DFT results

Within DFT (PBE), Ag₃SI (space group R3) is found to have a V/N of 24 Å³/atom. Experimentally, it has a volume of 23.06 Å³/atom (diffraction). antifluorite Rb₂S (space group Fm-3m) (-3% (001) biaxial strain) was studied in DFT (PBE), where its density equals 2.957 g/cm^3, its average nearest-neighbour interatomic distance equals 3.335 Å, its shortest Rb nearest-neighbour distance equals 3.335 Å, its distance from Rb to its farthest first-shell neighbor equals 3.335 Å and its strain component in the direction normal to (001) equals 2.041 %. When unstrained Rb2S (cubic, Fm-3m) is measured, the density is 2.91 g/cm³ (298 K). IrTa₂ (space group I4/mcm) was studied in DFT-LDA (remark: doubtful: it includes the strain energy of another functional's geometry), where its formation energy equals -0.4 eV per atom. NbSi₇C₈ (space group R3m) was studied in DFT (PBE), where its N(E) within ~0.4 eV of E_F equals 0.155 states/eV per atom. TiZr₂N₃ (space group P2₁/m) (-2% (010) biaxial strain) was studied in DFT (PBEsol), where its a-axis length equals 5.339 Å, its cell length b equals 3.195 Å, its c-axis lattice parameter equals 7.545 Å, its density equals 7.027 g/cm^3, its average nearest-neighbour interatomic distance equals 2.145 Å and its shortest Ti nearest-neighbour distance equals 2.093 Å. SiGe (space group R-3m) was studied in hybrid DFT (HSE06), where its theoretical band gap equals 1.0 eV. Experimentally, Si0.5Ge0.5 (alloy, amorphous) has an optical gap of 1.45 eV (film, hydrogenated a-Si,Ge:H, about 50 at.% Ge, glow discharge, Tauc plot). Within DFT (PBE), Sn₂CuAg₅ (space group Pmm2) (uniaxial strain ε = +0.5% along [010]) is found to have a N(E) within ~0.2 eV of E_F of 0.287 states/eV per atom, a strain energy E_s of 0.062 meV/atom and a uniaxial stress (+ tensile, − compressive) of 0.318 GPa. Within DFT (PBE), a two-dimensional structure of NbSSe (in-plane ε_xx = ε_yy = +1%) (remark: doubtful) is found to have a work function φ of 6.0 eV.